Computed values

Within PW91, cubic SiIn (space group #221) is found to have a density of states within about 0.2 eV of the Fermi energy of 0.514 states/eV per atom and an average band velocity magnitude at E_F of 12.96 10⁵ m/s.
Within PET-OMat-S+D3(BJ) (machine-learned potential), hexagonal perovskite rubidium nickel trichloride (+2% [0001] uniaxial strain) is found to have an atomic volume of 24.4 Å3/atom. In experiments on unstrained RbNiCl3 (P63/mmc), the volume is 24.74 Å³/atom (diffraction).
tetragonal LaRu₂As₂ (space group #139) was studied in PET-OMat-S (machine-learned potential), where its enthalpy of formation equals -0.76 eV atom⁻¹.
Within DFT-PBEsol, trigonal Ga₃AlN₃P (space group #156) ([0001], [11̄00] shear strain component = +2.25%) is found to have an average nearest-neighbour interatomic distance of 1.977 Å, a min. N–1NN distance of 1.886 Å and a longest N bond length in the first coordination shell of 2.013 Å.
Within DFT (r2SCAN), orthorhombic PtPdSi₂ (space group #31) (+1.2% [100] uniaxial strain) is found to have a computed E_g of 0.00 eV.
Within PET-OMat-S (machine-learned potential), hexagonal magnesium monosulfide (space group #186) is found to have an enthalpy of formation of -1.42 eV atom⁻¹. In the lab, MgS (Fm-3m) shows a formation enthalpy of -346 kJ/mol (298.15 K).
A sheet of GeSb2Se2Te2 (+3.6% biaxial strain in its plane) was studied in rev-vdW-DF2 (remark: doubtful), where its ionization potential equals 6.13 eV.
monoclinic GaAl₂N₃ (space group #8) was studied in HSE06@PBE, where its computed E_g equals 4.47 eV. Measurements on GaAl2N3 (alloy, P63mc) find a band gap of 4.87 eV (film, optical transmittance and reflectance).
Within DFT-PBE, Cd2WMoO8 (space group P2) (-1.2% uniaxial strain along [001]) is found to have a strain energy E_s of 0.818 meV per atom and a σ_uniaxial (tensile > 0) of -1.651 GPa.
monoclinic MgCdZn₂Te₄ (space group #8) (under biaxial strain of +2.25% in the (001) plane, other dimensions fixed) was studied in DFT-PBE, where its m_h* (harmonic average over directions) equals 0.213 mₑ and its mean in-plane stress (negative in compression) equals 1.779 GPa.
hexagonal YZnSi (space group #189) was studied in PET-OMat-S (machine-learned potential), where its elastic stiffness coefficient c44 equals 59.58 GPa, its isotropic Poisson ratio (VRH) equals 0.310, its longitudinal sound speed in the polycrystalline material equals 4.947 km/s, its shear sound speed (polycrystalline) equals 2.595 km/s and its Debye temperature from elastic constants equals 322.2 K.
Within WC, rhombohedral CoPt₂NiSi₂ (space group #160) (under an applied pressure of 20 GPa) is found to have a density of states within about 0.2 eV of the Fermi energy of 0.293 states/eV per atom.
Within optB88-vdW, monoclinic WTiS₂Se₂ (space group #8) is found to have a density of states within about 0.2 eV of the Fermi energy of 0.431 states/eV per atom.
Within PET-OMAD-S (machine-learned potential), orthorhombic In₂AlAs₂Sb (space group #44) (-1% [001] uniaxial strain) is found to have an atomic volume of 28.3 Å3/atom.
Within PET-OMAD-S (machine-learned potential), rhombohedral Zr₄CN₃ (space group #166) (biaxial ε_∥ = -0.75%, (101̄0) plane) is found to have an atomic volume of 11.9 Å3/atom.
In2Ga3N5 (space group R3m) was studied in PET-MAD-S 1.6 (machine-learned potential), where its atomic volume equals 13.0 Å3/atom.
tetragonal TiAlSb₂ (space group #115) was studied in DFT-PBE, where its atomic volume equals 31.1 Å3/atom.
Within vdW-DF-cx, rhombohedral perovskite rubidium germanium triiodide (biaxial ε_∥ = -1.5%, (101̄0) plane) is found to have a mean in-plane stress (negative in compression) of -0.452 GPa.
Within optB86b-vdW, TiNi2In (space group Fm-3m) is found to have a density of states within about 0.2 eV of the Fermi energy of 0.887 states/eV per atom and an average band velocity magnitude at E_F of 2.849 10⁵ m/s.
Within DFT-PBE, hexagonal lanthanum sesquioxide (space group #164) is found to have an a-axis lattice constant of 3.938 Å, a lattice constant c of 6.182 Å, a D_calc of 6.517 g/cc, an average nearest-neighbour interatomic distance of 2.443 Å and a shortest La nearest-neighbor distance of 2.368 Å. Experiment gives La2O3 (P-3m1) a = 3.939, c = 6.128 Å (A-type) and a density of 6.51 g/cm³ (theoretical full density).
hexagonal Pb₆SSe₄Te (space group #187) was studied in DFT (LDA), where its m_h* (harmonic average over directions) equals 0.357 mₑ.
Within PBE+D3, rhombohedral Cu₂AsBr (space group #160) is found to have a compression modulus of 53 GPa.
Within SevenNet-l3i5 (machine-learned potential), tetragonal In₅Sc₃N₈ (space group #81) (remark: without LO-TO splitting) is found to have a highest Γ-point phonon frequency of 589 cm⁻¹.
hexagonal V₂STe₂ (space group #187) (nonmagnetic calculation) was studied in DFT-PBEsol, where its atomic volume equals 21.1 Å3/atom.